{"formula": "Janus SnSSe", "sg": "P3m1", "case": "+1% uniaxial strain along [11-20]", "xc": "mTASK", "theoretical band-gap energy [eV]": 1.8, "measured": "SnSSe (alloy, P-3m1): band gap 1.59 eV (nanostructure, diffuse reflectance)"}
{"formula": "Cu2GaLaTi", "sg": "I-4m2, no. 119", "case": "using the LaTiIr2Ga cell parameters", "xc": "r²SCAN", "average nearest-neighbor distance [Å]": 2.697, "average Cu-site bond length (5 nearest neighbors) [Å]": 2.592}
{"formula": "AlGa3In3P7", "sg": "R3m, no. 160", "xc": "r²SCAN", "average electron effective mass [mₑ]": 0.13}
{"formula": "O2RbSc", "sg": "R-3m, no. 166", "xc": "r²SCAN", "volume per atom [Å³ per atom]": 15, "measured": "O2RbSc (P63/mmc): volume 14.63 Å³/atom (diffraction)"}